crystal, space group, system, observed, functional, volume per atom [A^3/atom]
orthorhombic ordered Sn₀.₂₅Ge₀.₅Si₀.₂₅, #33, -, -, DFT (r2SCAN), 24.6
cubic AlMoFe₂, #225, -, -, DFT (r2SCAN), 13.0
monoclinic FeLi₂Te₂, #12, -, -, DFT (r2SCAN), 22.6
orthorhombic Th₅CdSe₄, #63, -, -, r2SCAN+rVV10, 26.6
Ga3SbAs2, C2221, -, -, r2SCAN+rVV10, 24.4
triclinic V₂Ba₂Se₅, #2, -, -, DFT (r2SCAN), 27.4
trigonal WTe₂ (tungsten ditelluride), #157, -, -, r2SCAN+rVV10, 26.3
NiAl2Cl8, C2/c, -, -, r2SCAN+U+rVV10, 24.5
tetragonal V₂Hf₆Ge, #140, -, -, DFT (r2SCAN), 19.9
trigonal Sn₂Se₇, #162, no spin, -, r2SCAN+rVV10, 25.7
monoclinic Co₂Cu₃Sr₂N₃, #7, -, -, DFT (r2SCAN), 14.3
orthorhombic ordered CdTe₀.₂Se₀.₈, #44, -, -, r2SCAN+rVV10, 29.5
tetragonal Ga₃Nb₅, #140, -, volume = 16.78 Å³/atom (diffraction), DFT (r2SCAN), 16.8
chalcopyrite lithium gallium telluride, #122, -, -, r2SCANh, 29.9
NiScO2, R-3m, -, -, r2SCAN+U, 12.8
CoSc2VN4, P21/c, -, -, DFT (r2SCAN), 9.8
orthorhombic Zn₂BaS₃, #47, -, -, DFT (r2SCAN), 22.4
monoclinic WSi₂O₇, #4, -, -, r2SCAN+rVV10, 12.8
monoclinic Hf₃AlN₅, #6, -, -, DFT (r2SCAN), 12.6
monoclinic Co₃NbP₂, #6, -, -, r2SCAN+rVV10, 11.6
tetragonal MnMo₂W₂, #129, -, -, DFT (r2SCAN), 15.6
hexagonal GaFe₃Ti₂, #194, -, -, DFT (r2SCAN), 13.5
InSn3Sb, Imm2, -, -, r2SCAN+rVV10, 34.9
monoclinic V₃CeO₉, #11, -, -, DFT (r2SCAN), 11.1
tetragonal MnS (manganese sulfide), #87, -, MnS (F-43m): volume = 21.95 Å³/atom (diffraction), hybrid DFT (HSE06), 26.1
rhombohedral Be₆Mn₃Nb₄, #166, -, -, DFT (r2SCAN), 12.4
orthorhombic ZrCa₂O₄, #55, -, -, DFT (r2SCAN), 13.2
trigonal Sn₂BaAsN, #164, -, -, DFT (r2SCAN), 34.1
AuSnBO4, P1, -, -, r2SCAN+rVV10, 11.9
orthorhombic Rh₃MnSb₄, #26, -, -, r2SCAN+rVV10, 19.8
CsMn4AsS3, Cmcm, -, -, hybrid DFT (HSE06), 30.1
monoclinic Ga₂PtSiS₆, #12, -, -, r2SCAN+rVV10, 19.6